1. ordered Ba0.5Ca0.5AuAs (space group #164): HSE12s calculated bandgap energy 0.00 eV
2. LaPtAuZn2 (space group P4/nmm): PET-MAD-S 1.6 (machine-learned potential) (remark: doubtful: it relaxed to a cell whose proportions differ from the given one's by over 8%) arithmetic mean of the Voigt and Reuss shear moduli 15.47 GPa, polycrystalline Young's modulus (Hill) 44.22 GPa, C11 128.7 GPa, C12 79.83 GPa, C13 101.5 GPa, C33 118.0 GPa
3. copper germanium sulphide (space group #44): hybrid DFT (HSE06) (remark: doubtful) calculated minimum direct band gap 0.607 eV [expt.: Cu2GeS3 (Cc): band gap 1.59 eV (exciton photoluminescence)]
4. indium orthoniobate (space group #15): DFT-PBEsol average volume per atom 11.6 Å^3/atom [expt.: InNbO4 (P2/c): volume 11.96 Å³/atom (diffraction)]
5. CaAs (space group #225): DFT (LDA) formation energy per atom -0.81 eV atom⁻¹
6. Hf3Sn (space group #223): DFT-PBEsol formation energy per atom -0.27 eV atom⁻¹
7. FeCo2Ni (space group #119): hybrid DFT (HSE06) mean density of states in a window of roughly ±0.2 eV centred on EF 0.308 states/eV per atom, spin polarisation in the vicinity of the Fermi level -38.52 %, maximum atom-resolved spin moment 3.241 μB
8. C24H28N2O4 (space group #15), under 3 GPa pressure: SCAN0 calculated bandgap energy 2.90 eV
9. MgZrNi (space group #189): DFT-PBEsol bulk modulus B0 108 GPa
10. NiPdCu4Zn6 (space group #139): DFT (r2SCAN) mean density of states in a window of roughly ±0.4 eV centred on EF 0.313 states/eV per atom
11. NiBi2O6 (space group Pnnm): SCAN mean density of states in a window of roughly ±0.4 eV centred on EF 0.266 states/eV per atom
12. ordered AgInTe1.5S0.5 (space group #5): DFT-PBEsol average volume per atom 30.4 Å^3/atom
13. SnTiH6 (space group #225): PBEsol+DMFT calculated bandgap energy 0.00 eV
14. Mn3Fe3PtCo (space group #99): DFT (r2SCAN) net magnetization 2.44 Bohr magnetons per atom
15. PbSnZn2Te4 (space group P3m1): r2SCAN+D3(BJ) (remark: doubtful: it includes the strain energy of another functional's geometry) formation energy per atom -0.30 eV atom⁻¹
16. chromium dichloride (space group #36): r2SCAN+D3(BJ) (remark: not the ground state) bulk modulus B0 22 GPa
17. SrPb4Se4S (space group #71), -2% isotropic strain within the (100) plane: hybrid DFT (HSE06) average volume per atom 28.4 Å^3/atom
18. IrMn7 (space group #225), uniaxially strained by -0.5% along [001]: DFT-PBEsol (remark: doubtful) net magnetization 0.00 Bohr magnetons per atom
19. TiNi4Sn3 (space group I4/mmm): BEEF-vdW average volume per atom 15.7 Å^3/atom
20. SrTeWO6 (space group #143): PET-OMat-S (machine-learned potential) C44 27.99 GPa, Poisson's ratio from the Hill-averaged bulk and shear moduli 0.289, isotropic aggregate VP 4.048 km s⁻¹, polycrystalline transverse sound velocity 2.205 km s⁻¹, Debye temperature ΘD from the average sound velocity 291.8 K
21. MgAl2GeO6 (space group #146): MACE-MPA-0 (machine-learned potential) C44 105.1 GPa, Poisson's ratio from the Hill-averaged bulk and shear moduli 0.254, isotropic aggregate VP 8.991 km s⁻¹, polycrystalline transverse sound velocity 5.161 km s⁻¹, Debye temperature ΘD from the average sound velocity 810.5 K
22. h-TiAl2: v2-sregTM 589 nm reflectivity 56.17 %, refractive index at 589 nm 3.132, k at 589 nm 3.393, refractive index at 193 nm 1.183, k at 193 nm 3.166
23. Re5Ag3 (space group Cmm2): DFT-PBEsol mean density of states in a window of roughly ±0.2 eV centred on EF 0.759 states/eV per atom
24. FeSn2TaO8 (space group Immm): PBEsol+DMFT (remark: not the ground state) maximum dynamically screened moment of a d shell in the paramagnetic state 4.723 μB, largest instantaneous d-shell moment m_inst 4.749 μB
25. CaAu4In2 (space group #139): N12 average volume per atom 20.5 Å^3/atom
26. CaNbVO6 (space group #8), under +1.5% shear between [010] and [100]: Hartree-Fock median optical transition energy E_med 17.75 eV
27. Na2Mn3Cl8 (space group R-3m), spins up-up-down: DFT (r2SCAN) maximum atom-resolved spin moment 4.456 μB, energy relative to the ferromagnetically initialized state -0.941 meV per Mn atom
28. MoCoGe (space group Pnma): DFT (r2SCAN) mass per unit volume 9.539 g cm⁻³, mean NN distance 2.392 Å, cell parameter a 6.130 Å, length of lattice vector b 3.687 Å, unit cell dimension c 7.009 Å, mean distance between the molybdenum site and the 8 closest atoms 2.694 Å
29. Sn8Ge3Pb5 (space group Pm): DFT-PBEsol mean density of states in a window of roughly ±0.4 eV centred on EF 0.185 states/eV per atom
30. CdZn2O3 (space group #156), +2.25% isotropic strain within the (10-10) plane: hybrid DFT (HSE06) calculated bandgap energy 1.06 eV
31. Zr4Fe7Ge6 (space group #229), +3% isotropic strain within the (001) plane: DFT (r2SCAN) average volume per atom 15.7 Å^3/atom
32. Zn5Ir6Al (space group #71): PET-OMat-S (machine-learned potential) (remark: without LO-TO splitting) top zone-centre optical mode 315 1/cm